First-principles data

1. NbIr (P2/m): DFT-HSE06 V/N 16 A^3/atom; vs observed: NbIr (P4/mmm): volume = 15.68 Å³/atom (diffraction)
2. Be₂PN₃ (Cmc2₁), +1.5% [001] uniaxial strain: MACE-MPA-0 (machine-learned potential) V/N 8 A^3/atom
3. CoPt₄ (I4/m): DFT-r2SCAN V/N 15 A^3/atom
4. V₂CuC (R3̄m): PET-OMat-S (machine-learned potential) V/N 12 A^3/atom